Calculated properties

α-gallium(III) nitride ((0001) biaxial strain, ε = -1%) was studied in GGA-PBEsol, where its lowest optical phonon frequency at Γ (imaginary shown as negative) equals 135.4 1/cm.
ScTlSe$_2$ (#166) was studied in GGA-PBEsol, where its electron effective mass m* equals 0.74 mₑ.
A 2D form of MoVS$_4$ was studied in r²SCAN, where its work function equals 5.54 eV.
ordered Sc$_{0.6}$In$_{0.4}$N (#139) was studied in GGA-PBEsol (remark: doubtful: the gap is so narrow that the bands may be inverted), where its direction-averaged hole mass m$_h$ (harmonic mean) equals 0.475 mₑ.
Ti$_2$N$_2$O (#36) ((100) biaxial strain, ε = -1%) was studied in SevenNet-0+D3(BJ) (machine-learned potential), where its E(ε) − E(0) equals 0.714 meV/atom and its average in-plane normal stress (+ tensile, − compressive) equals -0.751 GPa.
ordered MoS$_{0.25}$Se$_{1.75}$ (#6) ((001) biaxial strain, ε = +3%) was studied in PBE+D3(BJ), where its direction-averaged hole mass m$_h$ (harmonic mean) equals 0.739 mₑ.
Within GGA-PBE, a sheet of Zr2Se3Te (on the lattice of W2Se3Te) is found to have an average nearest-neighbor distance of 2.671 Å, a vertical height h between the lowest and highest atoms of 3.985 Å and an average of the 6 shortest interatomic distances from the Zr site of 2.725 Å.
GeTa$_2$C$_2$Sn (#156) was studied in DFT-LDA, where its E$_f$ equals 0.40 eV/atom.
Within PET-OMat-S (machine-learned potential), SiC$_7$ (#215) ((001) biaxial strain, ε = +1.6%) is found to have an average volume per atom of 7.1 Å³ per atom.
Within GGA-PBEsol, Cu4OS (P-43m) (-2% uniaxial strain along [111]) is found to have a computed electronic band gap of 1.13 eV.
Within HSE, Ge2ZrTiO6 (I4mm) (at 5 GPa) is found to have a computed electronic band gap of 2.39 eV.
Within GGA-PBE, MnSnO$_4$ (#65) is found to have a lattice parameter a of 6.509 Å, a b-axis length of 6.614 Å, a c of 3.085 Å, a mass density of 5.944 g/cm^3 and an average nearest-neighbor distance of 1.944 Å.
ordered Zr$_{0.75}$Ti$_{0.25}$S$_2$ (#38) was studied in HSE, where its computed lowest direct bandgap equals 1.344 eV.
Cu2InScO4 (P-3m1) was studied in r²SCAN, where its second-order elastic constant C$_{33}$ equals 373.6 GPa, its second-order elastic constant C$_{44}$ equals 19.84 GPa, its Poisson's ratio (Voigt–Reuss–Hill average) equals 0.361, its longitudinal wave speed c$_L$ in a polycrystal equals 6.081 km/s, its transverse acoustic velocity v$_T$ in polycrystalline form equals 2.832 km/s and its Θ$_D$ (elastic) equals 401.9 K.
Within PET-MAD-S 1.6 (machine-learned potential), InSn$_4$ (#68) (remark: without LO-TO splitting) is found to have a highest Γ-point phonon frequency of 141 1/cm.
Ta2NbN3 (P-62c) was studied in r²SCAN, where its density of states within about 0.4 eV of the Fermi energy equals 0.099 states/eV per atom.
Within SCAN, KOs2O6 (Fd-3m) is found to have a density of states within about 0.4 eV of the Fermi energy of 0.560 states/eV per atom.
Ga$_3$Al$_3$As$_2$Sb$_4$ (#8) ((100) biaxial strain, ε = -2.4%) was studied in r²SCAN, where its average volume per atom equals 26.0 Å³ per atom.
Within r2SCAN+rVV10, As3Ga3N4Sb2 (P3m1) (at 3 GPa) is found to have a density of states within about 0.4 eV of the Fermi energy of 0.319 states/eV per atom.
Within PBE+D3(BJ), ordered WS$_{1.5}$Se$_{0.5}$ (#8) is found to have a direction-averaged hole mass m$_h$ (harmonic mean) of 0.680 mₑ.
Within GGA-PBEsol, Fe$_6$PtNi (#123) (+2% biaxial strain in (001), no Poisson relaxation) is found to have an average nearest-neighbor distance of 2.501 Å, a distance from iron to the closest atom in its first coordination shell of 2.478 Å and a longest Fe–neighbour distance in the first coordination sphere of 3.107 Å.
CsCl-type CsBr (Pm-3m) (+2.4% biaxial strain in the (110) plane) was studied in PET-OMAD-S (machine-learned potential) (remark: without LO-TO splitting), where its highest Γ-point phonon frequency equals 69 1/cm. In experiments on unstrained CsBr (Pm-3m), the highest zone-centre phonon is 76.39 cm⁻¹ (measured phonon dispersion).
Al$_3$As$_2$Sb (#8) was studied in WC (remark: doubtful), where its electron effective mass m* equals 0.31 mₑ.
ordered InAs$_{0.5}$Sb$_{0.5}$ (#160) was studied in GGA-PBEsol, where its average volume per atom equals 31.4 Å³ per atom.
Within PET-OMAD-S (machine-learned potential), CsKPdBr$_4$ (#47) is found to have a lowest optical phonon frequency at Γ (imaginary shown as negative) of 50.33 1/cm.
Within GGA-PBE, a 2D form of Bi$_2$Te$_3$ (bismuth(III) telluride) is found to have an E$_f$ of -0.23 eV/atom.
A 2D form of HfZrSnS$_6$ was studied in GGA-PBEsol, where its computed electronic band gap equals 0.69 eV.
Within PET-OMat-S (machine-learned potential), ordered PtGe$_{0.375}$Si$_{0.625}$ (#8) is found to have an E$_f$ of -0.58 eV/atom.
Within MACE-MPA-0 (machine-learned potential), Li$_2$BiNbO$_6$ (#146) is found to have a second-order elastic constant C$_{44}$ of 17.88 GPa, a Poisson's ratio (Voigt–Reuss–Hill average) of 0.328, a longitudinal wave speed c$_L$ in a polycrystal of 4.554 km/s, a transverse acoustic velocity v$_T$ in polycrystalline form of 2.307 km/s and a Θ$_D$ (elastic) of 332.2 K.
α-cristobalite-like carbon dioxide (#92) was studied in PET-MAD-S 1.6 (machine-learned potential), where its average volume per atom equals 7.5 Å³ per atom. As measured, CO2 (Pa-3) has a volume of 14.82 Å³/atom (150 K, diffraction).
Hf$_2$Si$_2$SeS (#99) was studied in GGA-PBE, where its E$_f$ equals -1.06 eV/atom.
YSc$_2$In$_2$N$_5$ (#166) was studied in PET-OMat-S (machine-learned potential), where its average volume per atom equals 12.7 Å³ per atom.